Simulation summary

trigonal WHf2C3 (space group P-3m1) | PET-OMat-S (machine-learned potential) | elastic tensor component C44: 210.8 GPa | polycrystalline Poisson's ratio ν (Hill average): 0.223 | polycrystalline P-wave velocity: 6.175 km/s | polycrystalline shear wave velocity: 3.685 km/s | Debye temperature derived from elastic moduli: 534.6 K
TiCu2Al (space group Fm-3m), -1.6% biaxial strain in the (001) plane | HSE06 | computed band gap: 0.00 eV
tetragonal Zn2NiCoZr2Sc2 (space group I4mm) | PBEsol (remark: without LO-TO splitting) | highest-frequency Γ mode without LO–TO splitting: 255 cm⁻¹
rhombohedral ordered Mg0.8Zn0.2S0.6Se0.4 (space group R3m) | PET-OMAD-S (machine-learned potential) | min. optical phonon freq. at Γ (imag. as negative): 32.49 cm⁻¹
V2AlC MAX phase (space group P63/mmc), -3% uniaxial strain along [11-20] | LDA | average DOS within approximately ±0.2 eV of the Fermi level: 0.532 states/eV per atom | strain energy: 11.61 meV per atom | uniaxial normal stress (compression negative): -10.63 GPa
PbAl2S4 (space group I422) | SG4 | volume: 22.2 Å³ per atom
tetragonal Al4Hf2La (space group I4/mmm) | MACE-MPA-0 (machine-learned potential) | G_Hill: 28.09 GPa | VRH-averaged elastic modulus E: 75.81 GPa | elastic tensor component C11: 142.6 GPa | elastic tensor component C12: 57.91 GPa | elastic tensor component C13: 56.15 GPa | elastic tensor component C33: 129.7 GPa
orthorhombic Hg3SnSe2Te2 (space group Fmm2) | r²SCAN | average DOS within approximately ±0.2 eV of the Fermi level: 0.341 states/eV per atom
CuAu-I ordered InGaAs2 (space group P-4m2) | LDA | volume: 25.1 Å³ per atom
hexagonal In3Rh2Zr3 (space group P-62m) | r²SCAN | room-temperature resistivity: 28.3 μΩ-cm
MgZn3Te3Se (space group Amm2) | HSE06 | volume: 28.6 Å³ per atom
tetragonal Fe2LaGe2 (space group I4/mmm), +1.6% uniaxial deformation along [100] | HSE06 (remark: without LO-TO splitting) | highest-frequency Γ mode without LO–TO splitting: 335 cm⁻¹
trigonal arsenic selenide (space group P-3m1), at 2 GPa | rev-vdW-DF2 | volume: 22.6 Å³ per atom [experimental value: As2Se3 (P21/c) at ambient pressure: volume 25.62 Å³/atom (diffraction)]
cubic RhRuTiGe (space group F-43m) | MACE-MPA-0 (machine-learned potential) | E_f: -0.66 eV/atom
tetragonal Al2PtNi (space group P4/mmm) | SevenNet-l3i5 (machine-learned potential) (remark: doubtful: it relaxed to a cell whose proportions differ from the given one's by over 8%) | volume: 13.5 Å³ per atom
tetragonal SnCdO2 (space group I-42d), cell parameters taken from CdZnO2 | r²SCAN+rVV10 | computed band gap: 0.00 eV
SrMgGa2Al (space group I-4m2) | PET-OMAD-S (machine-learned potential) | E_f: -0.38 eV/atom
orthorhombic IrTi2Ge5 (space group C222) | TM | volume: 15.1 Å³ per atom
wurtz-stannite CdCu2SiS4, -1.5% uniaxial deformation along [010] | r²SCAN | maximum first-shell Cu–neighbour separation r_max: 2.315 Å | average strain perpendicular to the loading direction: 0.454 %
rhombohedral ordered HgSe0.8Te0.2 (space group R3m) | r²SCAN | volume: 30.7 Å³ per atom
Ga2Al3N3P2 (space group R3m), at 5 GPa | r²SCAN+SOC | volume: 13.7 Å³ per atom
orthorhombic PtPdLa2 (space group Amm2) | PBEsol | volume: 24.4 Å³ per atom
wurtzite zinc telluride, +1.5% uniaxial deformation along [0001] | r²SCAN+D3(BJ) | volume: 28.0 Å³ per atom [experimental value: unstrained ZnTe (P63mc): volume 27.59 Å³/atom (diffraction)]
trigonal Ga2Pd2ScLa (space group P-3m1) | PBEsol | elastic tensor component C33: 106.7 GPa | elastic tensor component C44: 6.85 GPa | direction-averaged Drude plasma frequency: 3.904 eV | in-plane Drude plasma frequency: 3.897 eV | unscreened plasma frequency along c: 3.918 eV | orientationally averaged ρλ figure of merit: 15.49 10⁻¹⁶ Ω m²
monoclinic CoAsO4 (space group C2/m), at 4 GPa | B1WC | computed band gap: 3.46 eV
trigonal BiCaPO6 (space group P312) | HSE06 | computed direct gap Eg,dir: 3.284 eV
trigonal PtZrSe2Te2 (space group P3m1), +0.75% uniaxial deformation along [11-20] | HSE06+D3(BJ) | average DOS within approximately ±0.2 eV of the Fermi level: 0.162 states/eV per atom | strain energy: 0.470 meV per atom | uniaxial normal stress (compression negative): 0.839 GPa
CsRbAu2O4 (space group Amm2) | PBEsol | min. optical phonon freq. at Γ (imag. as negative): 50.69 cm⁻¹
Ti3VC2P2 (space group P3m1) | PBEsol | E_f: -1.04 eV/atom
tetragonal Sn2Pt2La (space group I4/mmm) | MACE-MPA-0 (machine-learned potential) | bulk elastic modulus: 89 GPa
monoclinic ScAlO3 (space group P2_1/m) | AM05 | computed direct gap Eg,dir: 4.452 eV
monoclinic NiCoAl4 (space group P2/m) | HSE06 | computed band gap: 0.00 eV